Computed values

| compound | space group | system | method | result | experiment |
|---|---|---|---|---|---|
| Sr₂CdO₃ | I4/mmm | - | HSE | volume 15.9 Å³/atom | - |
| HfTi₄Se₁₀ | P3̄m1 | - | rVV10 | lowest optical phonon at the zone centre (negative if imaginary) 14.98 cm⁻¹ | - |
| Sr₂IrCu | R3m | - | r²SCAN | theoretical band gap 0.00 eV | - |
| BaZrAsPO₈ | Cm | - | MACE-MPA-0 (machine-learned potential) | highest zone-centre vibration of the computed cell 1077 cm⁻¹ | - |
| magnesium iodide | R3̄m | - | optPBE-vdW | volume 35.9 Å³/atom | MgI2 (P-3m1): volume 34.18 Å³/atom (150 K, diffraction) |
| Ta4Ru3 | P6/mmm | - | PET-OMat-S (machine-learned potential) | shear modulus (Hill average) 70.91 GPa; Young's modulus (Hill average) 192.1 GPa; elastic constant C11 362.1 GPa; elastic constant C12 186.9 GPa; elastic constant C13 113.3 GPa; elastic constant C33 433.1 GPa | - |
| YPdAu₄ | R3m | - | PET-MAD-S 1.6 (machine-learned potential) | energy of formation -0.57 eV/atom | - |
| NbRu₂ | I4/mmm | - | PET-OMat-S (machine-learned potential) | elastic constant C44 58.53 GPa; Poisson's ratio (Hill average) 0.365; longitudinal speed of sound in a polycrystal 5.550 km/s; transverse speed of sound in a polycrystal 2.562 km/s; elastic Debye temperature 345.0 K | - |
| Be₃Zn₃Te₄Se₂ | P1 | - | HSE | theoretical band gap 2.73 eV | - |
| AlSeF | C2/m | - | r²SCAN+D3(BJ) | energy of formation -2.09 eV/atom | - |
| Mo₂SSe₂Te | P3m1 | lattice fixed to that of Sn₂SSe₂Te | r²SCAN+rVV10 | density of states within about 0.2 eV of the Fermi level 0.543 states/eV per atom; spin polarisation near the Fermi level 95.13 %; largest spin moment on one atom 1.919 μB | - |
| Ti₂SSe₃ | C2/m | - | LDA | density of states within about 0.4 eV of the Fermi level 0.378 states/eV per atom | - |
| MgPtPd₂ | P4/mmm | - | HSE | energy of formation -0.62 eV/atom | - |
| TeSe₂ | R3̄m | +1.5% [11̄00] uniaxial strain | r²SCAN+D3(BJ) | lowest optical phonon at the zone centre (negative if imaginary) 69.95 cm⁻¹ | - |
| LaSc₂AlN₄ | R3m | lattice fixed to that of YSc₂AlN₄ | r²SCAN | density of states within about 0.2 eV of the Fermi level 0.022 states/eV per atom | - |
| In₄GaAs₄Sb | R3m | - | PET-MAD-S 1.6 (machine-learned potential) | energy of formation -0.36 eV/atom | - |